Computed values

r2SCAN shifted to the HSE06 gap gives SrPdO$_2$ (Cmcm) a refractive index n along [100] at λ = 589 nm of 2.24, a refractive index along the b axis at 589 nm of 2.06 and a refractive index n$_c$ at 589 nm of 2.44. r2SCAN predicts that Ni$_6$In$_2$AlSn$_3$ (Pmm2) has an average Bader charge of Ni of -0.51 e, an average Bader charge of In of 0.33 e, an average Bader charge of Al of 1.43 e and an average Bader charge of Sn of 0.33 e. r2SCAN predicts that Ta$_2$V$_3$W$_6$ (C2/m) has a calculated band gap of 0.00 eV. r2SCAN gives Cs$_2$SrV$_4$O$_{12}$ (P4/mmm) an abs(C$_Q$) for Sr of 4.20 MHz, a highest nuclear quadrupole resonance frequency of strontium of 0.700 MHz, a principal EFG component V$_{zz}$ at the V site of -4.47 ×10²¹ V/m², a η of the EFG at V of 0.36, an abs(C$_Q$) for V of 5.62 MHz and a highest nuclear quadrupole resonance frequency of vanadium of 1.19 MHz. r2SCAN gives Au7Zn5 (C2/m) a N(E$_F$) of 0.25 per eV per atom. r2SCAN predicts that Ir2GeSi (P21/c) has an unscreened plasma energy of the conduction electrons of 3.82 eV, a minimum unscreened plasma energy over polarizations of 2.60 eV, a ħω of the lowest plasmon of 22.21 eV, a solar energy absorption of an opaque layer of 55 %, a visible transmittance T$_{vis}$ at a film thickness of 10 nm of 34 % and a width of the hyperbolic region of 0.06 eV. r2SCAN gives EuIrGe$_3$ (I4mm) a logarithmic volume derivative of the magnetic moment of 0.05 and a bulk modulus of 102 GPa. Experiment gives it a bulk modulus of 101.4 GPa (powder, synchrotron XRD in neon). r2SCAN gives Ac$_2$Ir$_5$B$_4$ (Fmmm) an interband ε$_2$ averaged over 800–2500 nm of 18. r2SCAN gives Sc$_5$Ga$_2$Ge (I4/mcm) a partial DOS of Sc 3d states at E$_F$ per eV and Sc atom of 0.96, a partial DOS of Ga 4s states at E$_F$ per eV and Ga atom of 0.015, a partial DOS of Ga 4p states at E$_F$ per eV and Ga atom of 0.20, a partial DOS of Ge 4s states at E$_F$ per eV and Ge atom of 0.004 and a partial DOS of Ge 4p states at E$_F$ per eV and Ge atom of 0.052. r2SCAN predicts that manganese aluminum (I4$_1$/amd) has a magnetic moment on the manganese atom of 3.17 Bohr magnetons and a magnetic moment on the aluminum atom of -0.14 Bohr magnetons. Experiment gives MnAl (τ, P4/mmm) an ordered moment of 1.94 μB (for Mn). r2SCAN gives Pb$_2$V$_2$O$_5$(SeO$_3$)$_2$ (P$\bar{1}$) an effective mass m$_n$* for electrons 6° away from [01$\bar{1}$] of 5.5 m_0, an effective mass m$_n$* for electrons 22° away from [011] of 9.4 m_0 and an effective mass m$_n$* for electrons 9° away from the a axis of 35 m_0. r2SCAN predicts that HfTi$_2$Al$_5$ (I4/mmm) has a real part of the dielectric function at 633 nm of -0.14 and an absorptive part ε$_2$ of the complex permittivity for 633 nm light of 28.